Simulation summary

According to DFT (r2SCAN), monoclinic Na2CaHfO4 [Cm, No. 8] has a V/N of 12.7 A^3/atom.

According to DFT (r2SCAN), B-tantala [C2/c, No. 15] has a V/N of 12.0 A^3/atom. In the lab, Ta2O5 (Pmmm) shows a volume of 12.73 Å³/atom (diffraction).

At the DFT (PBE) level, MgIrGa2 [P42/mnm] shows a V/N of 18.6 A^3/atom.

According to DFT (r2SCAN), cubic YMg2Pt [Fm-3m, No. 225] has a V/N of 19.4 A^3/atom.

According to DFT (r2SCAN), tetragonal Hf3Pb [I4/mmm, No. 139] has a V/N of 22.3 A^3/atom.

At the DFT (r2SCAN) level, Y2Zr3O9 [P1] shows a V/N of 12.5 A^3/atom.

According to rev-vdW-DF2, PSCl [Cc] has a V/N of 26.7 A^3/atom.

According to r2SCAN+D4, hexagonal ordered W0.5Mo0.5Se2 [P-6m2, No. 187] has a V/N of 22.7 A^3/atom.

At the DFT (r2SCAN) level, tetragonal MgIr2Al [P4/mmm, No. 123] shows a V/N of 14.0 A^3/atom.

According to r2SCAN+rVV10, LaI5 [P21212] has a V/N of 41.7 A^3/atom.

According to DFT (r2SCAN), LiMnN [R-3m] has a V/N of 10.2 A^3/atom.

At the DFT (r2SCAN) level, rhombohedral sodium hexafluoroarsenate [R-3, No. 148] shows a V/N of 13.7 A^3/atom.

According to r2SCAN+rVV10, Tl2S [P31m] has a V/N of 28.9 A^3/atom. When Tl2S (R3) is measured, the volume is 28.71 Å³/atom (diffraction).

At the r2SCAN+rVV10 level, MoGeSi [I4mm] shows a V/N of 14.1 A^3/atom.

At the DFT (r2SCAN) level, orthorhombic TiVMoB2 [Pmc21, No. 26] shows a V/N of 10.9 A^3/atom.

According to rev-vdW-DF2, trigonal BiCdAsBr2 [P3m1, No. 156] has a V/N of 30.7 A^3/atom.

According to DFT (PBEsol), trigonal Pb3Zn4S4 [P3m1, No. 156] has a V/N of 23.0 A^3/atom.

According to BEEF-vdW, tetragonal BaMoOsP2 [I-4m2, No. 119] has a V/N of 20.8 A^3/atom.

According to r2SCAN+U, Li3NiMnO5 [C2/m] has a V/N of 8.3 A^3/atom.

According to DFT (r2SCAN), tetragonal lithium tetrachlorogallate [I-4, No. 82] has a V/N of 27.0 A^3/atom.

At the DFT (r2SCAN) level, rhombohedral PbGe3Te4 [R3m, No. 160] shows a V/N of 31.1 A^3/atom.

At the DFT (r2SCAN) level, LiCaCu2Sb2 [P-3m1] shows a V/N of 20.2 A^3/atom.

According to rev-vdW-DF2, PbTeO3 [P21/c] has a V/N of 17.6 A^3/atom. Measurements on PbTeO3 (C2/c) find a volume of 17.79 Å³/atom (diffraction).

According to DFT (r2SCAN), rhombohedral LiTlO2 [R-3m, No. 166] has a V/N of 11.9 A^3/atom.

According to DFT (r2SCAN), tetragonal Zr2Cu2Zn [P4/mbm, No. 127] has a V/N of 16.9 A^3/atom.

At the DFT (r2SCAN) level, LiAlH4 [I41/a] shows a V/N of 8.9 A^3/atom. As measured, LiAlH4 (P21/c) has a volume of 11.47 Å³/atom (diffraction).

According to DFT (r2SCAN), hexagonal LiMg4Au5Ge5 [P63mc, No. 186] has a V/N of 19.4 A^3/atom.

According to DFT (PBE), Mg4Pt4Ga [I4/mmm] has a V/N of 16.3 A^3/atom.

According to DFT (r2SCAN), AlB2-type yttrium diboride has a V/N of 12.1 A^3/atom. In the lab, it shows a volume of 12.12 Å³/atom (diffraction).

According to DFT (r2SCAN), BaMg3TiN4 [I41/a] has a V/N of 14.0 A^3/atom.

According to r2SCAN+rVV10, tetragonal MnTlAs [P4/nmm, No. 129] has a V/N of 23.6 A^3/atom.

At the r2SCAN+rVV10 level, orthorhombic YGaO [Cmcm, No. 63] shows a V/N of 18.0 A^3/atom.